Computed values

Crystal & Space group & System & Method & Remark & Result & experimental value \\
\hline
Zr-terminated orthorhombic perovskite-structured SrZrO$_{3}$ (101) covered by CuZn (110) & - & - & r2SCAN+rVV10 & - & equilibrium interface separation d$_{eq}$ 2.23 Å & - \\
ZrCoBi (110) covered by SrMg (110) & - & - & r2SCAN+rVV10 & this method failed a lab check: work of separation & work of separation 1.83 J/m² & - \\
PbSe (111) covered by ZrNi$_{3}$ (10-10), fit 2 & - & - & r2SCAN+rVV10 & this method failed a lab check: work of separation & work of separation 2.18 J/m² & - \\
InOBr/Bi$_{2}$Te$_{2}$Se bilayer & - & - & r2SCAN+rVV10 with HSE06 band edges & this method failed a lab check: barrier for holes & valence band discontinuity ΔE$_{v}$ (positive if higher in Bi$_{2}$Te$_{2}$Se) 2.30 eV & - \\
Sr$_{4}$P$_{2}$O (001) covered by LiOH (001) & - & - & r2SCAN+rVV10 & - & work of separation 0.898 J/m²; minimum interfacial distance 2.27 Å; interface dipole Δ -1.54 eV & - \\
InVO$_{4}$ (011) covered by SrBiO$_{3}$ (011) & - & - & r2SCAN+rVV10 & - & work of separation 1.06 J/m²; minimum interfacial distance 2.11 Å; interface dipole Δ -2.69 eV & - \\
HfNCl/Bi$_{2}$Te$_{3}$ bilayer & - & - & HSE06 with r2SCAN's spin-orbit shift & - & calculated E$_{g}$(HfNCl) 3.37 eV & - \\
Fm-3m Pd(100) on Fm-3m SrS(100) & - & - & r2SCAN+rVV10 with HSE06 band edges & this method failed a lab check: a barrier's change between two metals on one substrate & n-SBH 1.19 eV; p-SBH 2.23 eV & - \\
In0.5Ga0.5P/In0.375Ga0.625As on GaAs(001) & - & - & HSE06 + spin-orbit coupling & - & conduction band discontinuity ΔE$_{c}$ (positive if higher in In$_{0.375}$Ga$_{0.625}$As) -0.502 eV; valence band discontinuity ΔE$_{v}$ (positive if higher in In$_{0.5}$Ga$_{0.5}$P) -0.615 eV; calculated E$_{g}$(In$_{0.5}$Ga$_{0.5}$P) 1.94 eV; calculated E$_{g}$(In$_{0.375}$Ga$_{0.625}$As) 0.823 eV & - \\
Pnma SnSe(100) on P-4m2 AlInP2(100) [zincblende (110)] & - & - & r2SCAN+rVV10 & - & work of separation 0.408 J/m²; minimum interfacial distance 2.76 Å; interface dipole Δ -0.502 eV & - \\
BaCu$_{2}$S$_{2}$ (001)/Te$_{2}$O$_{5}$ (100) interface & - & - & r2SCAN+rVV10 with HSE06 band edges & - & valence band discontinuity ΔE$_{v}$ (positive if higher in BaCu$_{2}$S$_{2}$) 1.47 eV; conduction band discontinuity ΔE$_{c}$ (positive if higher in BaCu$_{2}$S$_{2}$) 0.168 eV & - \\
SrZr$_{0.75}$Hf$_{0.25}$O$_{3}$/Ba$_{0.5}$Ca$_{0.5}$ZrO$_{3}$ heterojunction, (001) orientation, at the in-plane lattice constant of Ca$_{0.5}$Pb$_{0.5}$HfO$_{3}$ & - & - & a dielectric-dependent hybrid + spin-orbit coupling & this method failed a lab check: barrier for electrons & conduction band discontinuity ΔE$_{c}$ (positive if higher in Ba$_{0.5}$Ca$_{0.5}$ZrO$_{3}$) -0.490 eV & - \\
HfS2 on GaS & - & - & HSE06 with r2SCAN's spin-orbit shift & - & calculated E$_{g}$(GaS) 3.30 eV; calculated E$_{g}$(HfS$_{2}$) 2.01 eV & - \\
Ba$_{2}$ZnN$_{2}$ (001) covered by SrZn$_{2}$P$_{2}$ (10-11), fit 2 & - & - & r2SCAN+rVV10 & - & work of separation 1.20 J/m²; minimum interfacial distance 2.03 Å; interface dipole Δ 2.44 eV & - \\
zinc blende InAs & F-43m, cubic & compare: elements & LDA & - & LDA equilibrium volume 27.35 Å³/atom; E$_{form}$ calculated within the LDA -0.205 eV/atom & volume 27.79 Å³/atom (diffraction), formation enthalpy -58.6 kJ/mol (298 K) \\
Bi$_{2}$Se$_{3}$O$_{10}$ (100)/Ge$_{4}$As$_{2}$Te$_{7}$ (0001) interface & - & - & r2SCAN+rVV10 with HSE06 band edges & - & valence band discontinuity ΔE$_{v}$ (positive if higher in Bi$_{2}$Se$_{3}$O$_{10}$) -4.45 eV & - \\
InGaO$_{3}$ (10-12) covered by Ba$_{2}$ZnAs$_{2}$ (010) & - & - & r2SCAN+rVV10 & - & work of separation 1.04 J/m²; minimum interfacial distance 2.48 Å; interface dipole Δ -2.92 eV & - \\
AgBr (110) covered by InGaO$_{3}$ (11-20), fit 2 & - & - & r2SCAN+rVV10 & - & work of separation 0.930 J/m²; minimum interfacial distance 2.23 Å; interface dipole Δ -1.04 eV & - \\
rhombohedral Al$_{2}$O$_{3}$ (0001) covered by CsBr (110) & - & - & r2SCAN+rVV10 & - & work of separation 0.903 J/m²; minimum interfacial distance 2.41 Å; interface dipole Δ -0.458 eV & - \\
cubic BaPuO$_{3}$ & - & - & r2SCAN & - & volume per atom 17.0 Å³/atom & BaPuO3 (Pnma): volume 16.84 Å³/atom (diffraction) \\
BaMg$_{2}$Sb$_{2}$ (0001) covered by WB$_{2}$ (0001) & - & - & r2SCAN+rVV10 & - & minimum interfacial distance 2.79 Å; interface dipole Δ 1.67 eV & - \\
Pmn21 Cu2ZnSiS4(010) on I-42m Cu2HgSiTe4(103) & - & - & r2SCAN+rVV10 with HSE06 band edges & - & valence band discontinuity ΔE$_{v}$ (positive if higher in Cu$_{2}$ZnSiS$_{4}$) -0.906 eV; conduction band discontinuity ΔE$_{c}$ (positive if higher in Cu$_{2}$ZnSiS$_{4}$) 1.10 eV & - \\
Ba$_{2}$ZnGe$_{2}$O$_{7}$ & P-42$_{1}$m, tetragonal & - & r2SCAN & - & modulus of elasticity in shear 36 GPa; modulus of elasticity in tension 94 GPa & - \\
In$_{0.9375}$Al$_{0.0625}$As/Zn$_{0.1875}$Cd$_{0.5}$Mg$_{0.3125}$Se heterojunction, (110) orientation, at the in-plane lattice constant of ZnSe$_{0.25}$Te$_{0.75}$ & - & - & HSE06 + spin-orbit coupling & this method failed a lab check: barrier for electrons & conduction band discontinuity ΔE$_{c}$ (positive if higher in Zn$_{0.1875}$Cd$_{0.5}$Mg$_{0.3125}$Se) 0.427 eV & - \\
InP (110) covered by RbTmS$_{2}$ (10-14) & - & - & r2SCAN+rVV10 & - & work of separation 0.642 J/m²; minimum interfacial distance 2.62 Å; interface dipole Δ -1.29 eV & - \\
Sc (0001)/monolayer PtSe$_{2}$ contact & - & - & r2SCAN+rVV10 & the sheet didn't stay whole & work per unit area to rigidly separate the interface 3.70 J/m²; interfacial separation d$_{int}$ 1.96 Å; WF of the contact 3.65 eV; vacuum level (VL) shift due to the added sheet 1.44 eV & - \\
a-ZrO$_{2}$ with a Ga$_{3}$Cu metal gate & - & - & r2SCAN with HSE06 band edges & a learned potential made the glass; doubtful & p-SBH 3.99 eV & - \\
Fm-3m GeTe(100) on Ibam Na3AgO2(110) & - & - & r2SCAN+rVV10 & - & work of separation 1.05 J/m²; minimum interfacial distance 1.85 Å; interface dipole Δ 2.65 eV & - \\
ScAlCO (10-11) covered by Ag (100) & - & - & r2SCAN+rVV10 & - & minimum interfacial distance 2.24 Å; interface dipole Δ 1.52 eV & - \\
GdTaO$_{4}$ (001) covered by SrAg$_{5}$ (11-21) & - & - & r2SCAN+rVV10 & this method failed a lab check: work of separation & work of separation 0.933 J/m² & - \\
Ta$_{4}$AlC$_{3}$ (0001) covered by PtCoO$_{2}$ (01-12) & - & - & r2SCAN+rVV10 & - & work of separation 4.19 J/m²; minimum interfacial distance 2.03 Å; interfacial contact potential 0.153 eV & - \\
CaO$_{2}$ (001) covered by SiC (110) (F-43m) & - & - & r2SCAN+rVV10 & - & work of separation 1.99 J/m²; minimum interfacial distance 1.53 Å; interface dipole Δ 0.763 eV & - \\